DFT results

| formula | symmetry | system | functional | remark | result | experiment |
|---|---|---|---|---|---|---|
| Pd3In | Pm-3m, No. 221 | - | r²SCAN | - | formation energy from the elements -0.47 eV per atom | Pd3In (I4/mmm): formation enthalpy -212.6 kJ/mol (powder, 320 K, liquid-tin solution calorimetry) |
| Ta7W | Cmmm, No. 65 | - | EAM (force field) | - | lowest zone-centre optic mode frequency (negative when imaginary) 86.94 cm-1 | - |
| Cu4Zn2Ge2Se5S3 | P1 | - | HSE | - | calculated bandgap 1.35 eV | - |
| Sc4SnB2Se | P-6m2, No. 187 | - | r2SCAN+SOC | - | V/N 18.7 Å³/atom | - |
| MgTiAgIn | P4mm | - | GGA-PBEsol | - | elastic constant C13 70.44 GPa; elastic constant C33 98.36 GPa; elastic constant C44 55.05 GPa; isotropically averaged Drude plasma energy 3.920 eV; Drude ħω_p (ab-plane component) 3.860 eV; ħω_p,c 4.036 eV | - |
| HfCuSi2 | P4/nmm | -2.4% biaxial strain in the (001) plane | PET-OMat-S (machine-learned potential) | - | V/N 14.9 Å³/atom | - |
| Ta3NbS8 | R-3m, No. 166 | constrained to the Ta3NbSe8 lattice | HSE06+D3(BJ) | - | lowest zone-centre optic mode frequency (negative when imaginary) 85.12 cm-1 | - |
| MoTlOCl4 | C2, No. 5 | (100) in-plane biaxial strain of +0.75% | optB86b-vdW+U | - | maximum spin magnetic moment on a single atom 0.935 μB | - |
| MgTiPtPd | F-43m, No. 216 | - | HSE | without LO-TO splitting | highest optical phonon frequency at Γ 302 cm-1 | - |
| ScZrSi2As2 | P4mm, No. 99 | - | LDA | - | electronic DOS in a window of about ±0.2 eV centered on the Fermi energy 0.507 states/eV per atom | - |
| Ba3Lu2O7 | I4/mmm, No. 139 | - | r2SCAN+D3(BJ)-ATM | - | formation energy from the elements -3.04 eV per atom | - |
| Li2RhO2F | P-3m1 | - | optB88-vdW | - | lowest zone-centre optic mode frequency (negative when imaginary) 124.5 cm-1 | - |
| B19 WIr | Pmma | +1.6% biaxial strain in the (001) plane | GGA-PBEsol | - | V/N 15.0 Å³/atom | unstrained WIr (Pmma): volume 14.78 Å³/atom (diffraction) |
| KScTi2O6 | Imm2 | on the lattice of KScHf2O6 | PBEsol+U | - | calculated bandgap 2.40 eV | - |
| Cs2K2ZnAs2 | R-3m, No. 166 | - | SOGGA | - | average electron effective mass 0.25 m_0 | - |
| CsAg2F3 | Immm, No. 71 | - | r²SCAN | - | average electron effective mass 0.47 m_0 | - |
| SrO2 | Immm | - | GGA-PBEsol | - | lowest zone-centre optic mode frequency (negative when imaginary) 183.7 cm-1 | - |
| Ag2AlBSe4 | I-4, No. 82 | - | mBEEF | - | average electron effective mass 0.17 m_0 | - |
| In4GaAs4P | Imm2 | - | MACE-MPA-0 (machine-learned potential) | - | formation energy from the elements -0.26 eV per atom | - |
| Y3PdAg2 | P4/mmm | - | GGA-PBEsol | - | intrinsic resistivity at 300 K 20.8 μΩ-cm | - |
| PtAg5 | P2/m, No. 10 | - | HSE | - | electronic DOS in a window of about ±0.4 eV centered on the Fermi energy 0.221 states/eV per atom | - |
| TiV2Si2C5 | P3m1, No. 156 | - | PET-MAD-S 1.6 (machine-learned potential) | without LO-TO splitting | highest optical phonon frequency at Γ 820 cm-1 | - |
| α-quartz GeO2 | P3121 | +3% biaxial strain in the (0001) plane, other dimensions held | LDA | - | lowest zone-centre optic mode frequency (negative when imaginary) 111.5 cm-1 | - |
| Heusler Co2MnGa | - | (111) in-plane biaxial strain of +1% | PET-OMat-S (machine-learned potential) | - | lowest zone-centre optic mode frequency (negative when imaginary) 214.2 cm-1 | - |